Q: What does DFT-LDA give for monoclinic ordered GeS0.25Se0.25Te0.5 [Pm]?
A: The computed bandgap is 0.28 eV.

Task: estimate the PET-OMAD-S (machine-learned potential) result for trigonal HfZrNbN3 [P-3m1] ([11-20] axis strained uniaxially by -1%).
Answer: average volume per atom 11.2 Å^3/atom

As measured, unstrained RhFe (CsCl-type, Pm-3m) has a saturation moment per atom of 1.85 μB (polycrystal, 52.0 at.% Rh; high-temperature ferromagnetic phase, extrapolated to 0 K, magnetization).
Task: estimate the DFT (PBEsol) result for cubic RhFe [Pm-3m] (in the CoFe lattice).
Answer: magnetization M 1.61 μB/atom

Experiment gives InAs (F-43m) a volume of 27.79 Å³/atom (diffraction).
Q: What does DFT (PBEsol) give for wurtzite indium arsenide [P63mc]?
A: The average volume per atom is 28.2 Å^3/atom.

Task: estimate the r2SCAN meta-GGA result for cubic Cs2NaAlCl6 [Fm-3m].
Answer: average volume per atom 27.1 Å^3/atom

Q: What does DFT (PBEsol) give for orthorhombic Al3P2As [Pmm2] (sheared by +3.6% between the [001] and [100] axes)?
A: The hole eff. mass (directional harmonic avg.) is 0.300 m₀.

Measurements on BaTiO3 (P4mm) find a volume of 12.86 Å³/atom (diffraction).
Q: What does DFT (PBE) give for tetragonal perovskite BTO?
A: The average volume per atom is 13.5 Å^3/atom.

Q: What does DFT-LDA give for trigonal Zn3S2Te [P3m1] (biaxially strained by -1% in the (0001) plane)?
A: The average volume per atom is 21.0 Å^3/atom.